{"formula": "Pt3In(100) slab", "sg": "I4/mmm", "case": "slab thickness = 4.1 Å", "observed": "bulk Pt3In (Cu3Au type, Pm-3m): band gap = 0 eV (a metal, no gap)", "xc": "HSE06", "theoretical band gap [eV]": 0.0}
{"formula": "Sr3BeN2O(110) slab", "sg": "P4/mmm", "case": "slab thickness = 5.3 Å", "xc": "HISS", "theoretical band gap [eV]": 2.0}
{"formula": "BaRuIrGe2(100) slab", "sg": "I-4m2", "case": "slab thickness = 8.5 Å", "xc": "r2SCAN+SOC", "remark": "doubtful: the gap is so narrow that the bands may be crossed or inverted", "theoretical band gap [eV]": 0.0}
{"formula": "LaIr4Ge6", "sg": "I-42m", "case": "(001) surface, 13.4 Å film", "xc": "HSE06", "theoretical band gap [eV]": 0.0}
{"formula": "SrAg5In", "case": "(100) film, about 7 Å thick, with Au for the outermost Ag", "xc": "HSEsol+SOC", "theoretical band gap [eV]": 0.0}
{"formula": "Rh2ZnIn2(100) slab", "sg": "P4/mbm", "case": "slab thickness = 9.8 Å", "xc": "r2SCAN+SOC", "theoretical band gap [eV]": 0.0}
{"formula": "USSe", "sg": "Pnma", "xc": "mBEEF", "theoretical band gap [eV]": 0.0}
{"formula": "Sr2PdAl", "sg": "R3m", "xc": "r2SCAN+SOC", "theoretical band gap [eV]": 0.0}
{"formula": "FePd3", "sg": "I4/mmm", "case": "(100) surface, 5.8 Å film", "observed": "bulk FePd3 (Pm-3m): band gap = 0 eV (a metal, no gap)", "xc": "HSE06", "theoretical band gap [eV]": 0.0}
{"formula": "URuB4(010) slab", "sg": "Cmmm", "case": "slab thickness = 14.0 Å", "xc": "HISS", "theoretical band gap [eV]": 0.0}
{"formula": "wolframite-type scandium orthoniobate(010) slab", "case": "slab thickness = 17.0 Å", "observed": "bulk ScNbO4 (monoclinic wolframite-type, P2/c): band gap = 4.8 eV (powder, UV-vis diffuse reflectance)", "xc": "HSE06", "theoretical band gap [eV]": 5.3}
{"formula": "TlAu3O6", "sg": "C2/m", "xc": "HISS", "theoretical band gap [eV]": 3.4}
{"formula": "YScAsTe(11-20) slab", "sg": "R3m", "case": "slab thickness = 4.0 Å", "xc": "HSEsol", "theoretical band gap [eV]": 0.0}
{"formula": "Cd2Hg2SSe3", "sg": "P3m1", "case": "(11-20) surface, 6.4 Å film", "xc": "HISS", "theoretical band gap [eV]": 2.6}
{"formula": "W2N3", "sg": "P63/mmc", "case": "sheet, 2 layers", "xc": "HSE06+D3(BJ)", "theoretical band gap [eV]": 0.0}
{"formula": "AuCuAlInTe4", "sg": "C2", "xc": "HSE06", "theoretical band gap [eV]": 1.1}
{"formula": "Sr3Al2Ge2", "case": "slab cut parallel to the (010) plane, ≈7 Å thick, Al → In substitution at the outermost Al sites", "xc": "AM05", "theoretical band gap [eV]": 0.0}
{"formula": "Ba2Hf3O8", "sg": "C2/m", "xc": "TM", "theoretical band gap [eV]": 4.1}
{"formula": "ZrAg2Sn", "sg": "Fm-3m", "xc": "HISS", "theoretical band gap [eV]": 0.0}
{"formula": "CdMgZnO3", "sg": "Cmc21", "xc": "SCAN+rVV10", "theoretical band gap [eV]": 1.3}
{"formula": "Tl2ReCl2Br4(001) slab", "sg": "C2/m", "case": "slab thickness = 11.8 Å", "xc": "HSE06", "remark": "not the ground state", "theoretical band gap [eV]": 2.4}
{"formula": "KBaSb", "sg": "P63/mmc", "xc": "AM05", "theoretical band gap [eV]": 0.3}
{"formula": "VMnRuCo", "sg": "F-43m", "xc": "LDA", "theoretical band gap [eV]": 0.0}
{"formula": "Sr4Mg3Zn2(110) slab", "sg": "C2/m", "case": "slab thickness = 4.3 Å", "xc": "HSE06", "theoretical band gap [eV]": 0.0}